First-principles data

formula, symmetry, system, expt., method, remark, result
ordered W0.5Mo0.5S2, "P-3m1, no. 164", "-3% biaxial strain in the (0001) plane, other dimensions held", "unstrained W0.5Mo0.5S2 (alloy, 2H, P63/mmc): smallest direct gap 1.94 eV (80 K, reflectance spectroscopy)", PBE0@PBE, -, computed lowest direct bandgap 3.333 eV
Sr3Ti2SnO9, "P4/mmm, no. 123", -, -, DFT (PBEsol), -, computed band gap 1.77 eV
LiZr2S4, "C2/m, no. 12", -2.4% biaxial strain in the (100) plane, -, MS2, -, average DOS within approximately ±0.2 eV of the Fermi level 0.298 states/eV per atom
CdI2-type FeBr2, P-3m1, -, "density 4.6 g/cm³, a = 3.74, c = 6.171 Å (hexagonal)", rev-vdW-DF2, -, density ρ 4.930 g cm⁻³; average nearest-neighbour interatomic distance 2.602 angstrom; lattice parameter along the a axis 3.674 angstrom; c 6.214 angstrom; average distance from the Br site to its 3 nearest neighbors 2.602 angstrom
HfGe2Si3N8, "Cm, no. 8", "+2.4% uniaxial strain along [001], other dimensions held", -, DFT (PBEsol), -, m_e* 0.33 m_e
α-quartz SiO2, -, at 6 GPa, -, DFT (PBEsol), -, (V − V_0)/V_0 -12.49 %
As4Ga3AlN8, "P-4, no. 81", on the lattice of In4Ga3AlN8, -, DFT (PBE), -, computed band gap 0.00 eV
Li2MnF6, P-31c, +4.5% uniaxial strain along [0001], unstrained Li2MnF6 (P-3m1): volume 10.44 Å³/atom (diffraction), MACE-MPA-0 (machine-learned potential), -, average volume per atom 11.5 Å³ per atom
Pd2ScHg, Fm-3m, on the lattice of Pd2AuHg, -, DFT (PBEsol), doubtful, Fermi-surface average of v_F 6.004 10⁵ m/s
InGaPAs, Pmm2, +0.5% biaxial strain in the (100) plane, -, DFT (PBE), -, computed band gap 0.00 eV
TaTi2SnSe8, P2/m, at 1 GPa, -, PBE+D3(BJ), doubtful, average DOS within approximately ±0.4 eV of the Fermi level 0.367 states/eV per atom
BaGd, "Pm-3m, no. 221", -2% biaxial strain in the (001) plane, -, SevenNet-0 (machine-learned potential), -, average volume per atom 46.8 Å³ per atom